Simulation summary

1. ZnScMg2 (space group I4/mmm), (100) slab, thickness t = 9.0 Å: hybrid DFT (HSE06) theoretical bandgap energy 0.00 eV
2. germanium(II) sulfide (space group R3m), (11-20) slab, thickness t = 5.6 Å: PBEsol+SOC theoretical bandgap energy 0.59 eV; vs observed: bulk GeS (Pnma): band gap 1.59 eV (single crystal, room-temperature absorption)
3. Ag2CaSiSe4 (space group I222): HISS theoretical bandgap energy 1.34 eV
4. In8Rh4Ir2SrBa (space group P2/m): hybrid DFT (HSE06) theoretical bandgap energy 0.00 eV